r2SCAN gives YOF [Pnma] a rms displacement along one axis at 0 K (Y) of 0.034 Å, a rms displacement along one axis at 0 K (O) of 0.053 Å and a rms displacement along one axis at 0 K (F) of 0.065 Å. HSE06 predicts that NaTbGeO4 [Pnma] has an electronic permittivity of 2.97, a refractive index of 1.72, a birefringence of 0.041, a reflectance below the gap of 0.070 and an electronic polarisability of 9.24 Å³ per formula unit. HSE06+SOC gives CuInGeSe4 [I-4] a undoped Seebeck coefficient (900 K) of -598 μV/K. HSE06 gives beta-CsCoO2 an electronic permittivity of 4.03, a refractive index of 2.01, a birefringence of 0.364, a reflectance below the gap of 0.112 and an electronic polarisability of 9.28 Å³ per formula unit. r²SCAN+U gives Sr3LaMn2W2O12 [P1] (at a temperature of 300 K) a cubic forces at classical thermal displacements percent of harmonic of 17, a four phonon percent of heat carrying phonons scattering of 7 and a tunnelling percent of conductivity of 17. r2SCAN gives orthorhombic inverse perovskite Ca3SiO [Pnma] a mean on site force constant (Ca) of 96 N/m, a mean on site force constant (Si) of 67 N/m and a mean on site force constant (O) of 122 N/m. r2SCAN gives Sr2B2O5 [P21/c] (at a temperature of 300 K) a frequency below which heat is carried in 100 nm grains (50%) of 54 cm-1 and a frequency below which heat is carried in 100 nm grains (90%) of 136 cm-1. r²SCAN+SOC predicts that positive charge carriers (holes) in Na4SiO4 [P-1] (remark: The holes are so heavy that they may hop rather than move in bands, which the calculation assumes) has a highest power factor over relaxation time (300 K) of 5.5 ×10¹⁰ W/(m K² s), a highest power factor over relaxation time (600 K) of 6.9 ×10¹⁰ W/(m K² s) and a highest power factor over relaxation time (900 K) of 6.8 ×10¹⁰ W/(m K² s). r2SCAN predicts that YRh2B2C [I4/mmm] has a plasma energy of 4.7 eV, a root mean square Fermi speed of 0.55 ×10⁶ m/s, a states of both spins at Fermi level of 0.34 per eV per atom, an electron phonon coupling lambda of 0.39, a transport electron phonon coupling of 0.41 and a phonon energy below which half of the transport coupling lies of 20 meV. PBEsol+U gives α-EuB3O6 a highest polar longitudinal frequency of 1547 cm-1. r2SCAN gives K2Sn(NH2)6 [R-3] a strongest infrared line of 712 cm-1, a strongest infrared line's intensity of 588 km/mol, a total infrared intensity of 3568 km/mol and a highest polar longitudinal frequency of 3505 cm-1. r²SCAN+rVV10 predicts that ReBr3 [R-3m] has a highest phonon frequency of 279 cm-1, a highest longitudinal phonon frequency at gamma of 279 cm-1, a mean phonon frequency of 145 cm-1, a Debye temperature of the mean phonon frequency of 279 K, a widest phonon gap of 22 cm-1 and a zero point energy of 27.0 meV/atom. r2SCAN gives IrPS [P213] (at a temperature of 600 K) a lattice thermal conductivity of 23 W/(m K), an isotopically pure lattice thermal conductivity of 23 W/(m K), a lattice thermal conductivity in 100 nm grains of 12 W/(m K), a lattice thermal diffusivity of 8.8 mm²/s, an isochoric heat capacity of 2.59 MJ/(m³ K) and a heat capacity weighted anharmonic linewidth percent of frequency of 0.45. r2SCAN gives ZnBeSe2 [Pmn21] a mean on site force constant (Zn) of 111 N/m, a mean on site force constant (Be) of 110 N/m and a mean on site force constant (Se) of 155 N/m. r²SCAN+SOC gives positive charge carriers (holes) in Zn4(P2S6)3 [C2/m] a Seebeck coefficient at 600 K (doping 1e+18 per cm³) of 671 μV/K, a Seebeck coefficient at 600 K (doping 1e+19 per cm³) of 472 μV/K, a Seebeck coefficient at 600 K (doping 1e+20 per cm³) of 275 μV/K and a Seebeck coefficient at 600 K (doping 1e+21 per cm³) of 83 μV/K. r²SCAN+rVV10 and r²SCAN gives HfSeS [P3m1] a largest longitudinal e of 0.21 C/m², a largest longitudinal d of 2.7 pC/N, a largest shear d of 5.1 pC/N, a size of hydrostatic d of 0.9 pC/N, a largest longitudinal g of 10.9 mV m/N and a largest thickness coupling k2 of 0.2 %. r²SCAN and r²SCAN+rVV10 gives Bi2In4S9 [P21/m] an electronic permittivity of 8.15, an ionic permittivity of 21.7, a refractive index of 2.85, a birefringence of 0.209, a reflectance below the gap of 0.231 and an electronic polarisability of 59.2 Å³ per formula unit. HSE06+SOC gives holes in BaSr2(AsO4)2 [R-3m] (remark: The holes are so heavy that they may hop rather than move in bands, which the calculation assumes) a Seebeck coefficient at 900 K (doping 1e+18 per cm³) of 893 μV/K, a Seebeck coefficient at 900 K (doping 1e+19 per cm³) of 695 μV/K, a Seebeck coefficient at 900 K (doping 1e+20 per cm³) of 497 μV/K and a Seebeck coefficient at 900 K (doping 1e+21 per cm³) of 299 μV/K. r²SCAN+rVV10 predicts that BaSrHfS4 [I4mm] has a volume of 26.4 Å³/atom. r²SCAN+rVV10 predicts that ZnIr2Te4 [Fd-3m] (at a temperature of 600 K) has a cubic forces at classical thermal displacements percent of harmonic of 21, a four phonon percent of heat carrying phonons scattering of 8 and a tunnelling percent of conductivity of 3. r2SCAN predicts that Ti3O3N2 [Cmc21] (at a temperature of 300 K) has a frequency below which heat is carried (50%) of 75 cm-1 and a frequency below which heat is carried (90%) of 253 cm-1. PBEsol+U gives SrRu2O6 [P-31m] (remark: without LO-TO splitting) a highest zone-center phonon of 651 cm-1. When it is measured, the highest zone-centre phonon is 632.5 cm⁻¹ (layered hexagonal, Ru honeycomb, powder, 300 K, polarized Raman). HSE06+SOC gives electrons in RhSeF [P3m1] a highest power factor over relaxation time (300 K) of 6.4 ×10¹⁰ W/(m K² s), a highest power factor over relaxation time (600 K) of 29 ×10¹⁰ W/(m K² s) and a highest power factor over relaxation time (900 K) of 60 ×10¹⁰ W/(m K² s). r2SCAN gives InAlF6 [R-3] a highest phonon frequency of 725 cm-1, a highest longitudinal phonon frequency at gamma of 725 cm-1, a mean phonon frequency of 326 cm-1, a Debye temperature of the mean phonon frequency of 626 K, a widest phonon gap of 53 cm-1 and a zero point energy of 60.7 meV/atom.